First-principles data

| Compound | Space group | System | Functional | Remark | Result | lab value |
|---|---|---|---|---|---|---|
| Ge₂SSe | - | sheet, +1.5% biaxial strain in its plane | GGA-PBEsol | - | E_strain 3.020 meV/atom; average in-plane stress σ_2D (+ tensile, − compressive) 0.949 N/m | - |
| Al₂InN₆Sc₃ | P4mm, #99 | -0.8% biaxial strain in the (001) plane | rSCAN | - | calculated E_g^dir 0.844 eV | - |
| Cu₂GaInO₄ | P3̄m1, #164 | - | GGA-PBEsol | doubtful | mean electronic dielectric constant ε_∞ 5.724; directionally averaged long-wavelength refractive index 2.393 | - |
| FeB-type HfSi | - | - | DFT-LDA | - | mean atomic volume 16.4 Å³ per atom | volume 16.97 Å³/atom (diffraction) |
| Pb₆S₂SeTe₃ | P31m, #157 | - | r²SCAN | - | calculated E_g^dir 1.411 eV | - |
| In2Ga2N3Sb | Amm2 | - | DFT-LDA | - | density of electronic states g(E) within roughly 0.2 eV on either side of the Fermi level 0.192 states/eV per atom | - |
| CoPTa₄ | P4/mcc, #124 | - | GGA-PBE | - | cell parameter a 6.147 Å; c lattice constant 4.981 Å | - |
| zinc blende FeN | - | +0.5% biaxial strain in the (001) plane | GGA-PBE | without LO-TO splitting | top zone-centre optical mode 631 cm⁻¹ | - |